Computed values

CsCl-type ScAu was studied in WC, where its near-Fermi-level density of states (DOS, window half-width ≈ 0.2 eV) equals 0.768 states/eV per atom and its mean Fermi velocity ⟨vF⟩ equals 5.156 10⁵ m/s.
Within r2SCAN+SOC, PbGe (space group F-43m) is found to have a near-Fermi-level density of states (DOS, window half-width ≈ 0.2 eV) of 0.125 states/eV per atom.
AuCu2In (space group P3m1) (constrained to the AuAg2In lattice) was studied in r2SCAN meta-GGA, where its near-Fermi-level density of states (DOS, window half-width ≈ 0.2 eV) equals 0.291 states/eV per atom.
scandium monogermanide (space group Cmcm) was studied in r2SCAN meta-GGA, where its near-Fermi-level density of states (DOS, window half-width ≈ 0.2 eV) equals 0.468 states/eV per atom, its free-carrier plasma energy averaged over all directions equals 3.983 eV and its orientation-averaged ρλ product equals 15.86 10⁻¹⁶ Ω m².
CrB-type nickel monoboride (-2.4% (100) biaxial strain, out-of-plane dimension fixed) was studied in DFT (PBEsol), where its near-Fermi-level density of states (DOS, window half-width ≈ 0.2 eV) equals 0.269 states/eV per atom, its mean Fermi velocity ⟨vF⟩ equals 4.596 10⁵ m/s, its free-carrier plasma energy averaged over all directions equals 4.911 eV, its orientation-averaged ρλ product equals 11.19 10⁻¹⁶ Ω m², its strain-induced change in total energy equals 19.89 meV atom⁻¹ and its average in-plane stress (tensile positive) equals -18.05 GPa.
Measurements on YZn (Pm-3m) find a C11 of 94 GPa and a C12 of 46.5 GPa (single crystal, single-crystal measurement). Within DFT (PBEsol), B2 YZn is found to have a near-Fermi-level density of states (DOS, window half-width ≈ 0.2 eV) of 1.160 states/eV per atom, a mean Fermi velocity ⟨vF⟩ of 2.861 10⁵ m/s, a G_VRH of 34.41 GPa, a modulus of elasticity (Hill average) of 87.91 GPa, a stiffness matrix element C11 of 94.87 GPa and a stiffness matrix element C12 of 51.28 GPa.
AgCu2Sb (space group P-6m2) was studied in vdW-DF-cx, where its near-Fermi-level density of states (DOS, window half-width ≈ 0.2 eV) equals 0.448 states/eV per atom and its mean Fermi velocity ⟨vF⟩ equals 8.584 10⁵ m/s.
GaAl2AsN4 (space group I-42m) was studied in DFT-LDA, where its near-Fermi-level density of states (DOS, window half-width ≈ 0.2 eV) equals 0.111 states/eV per atom.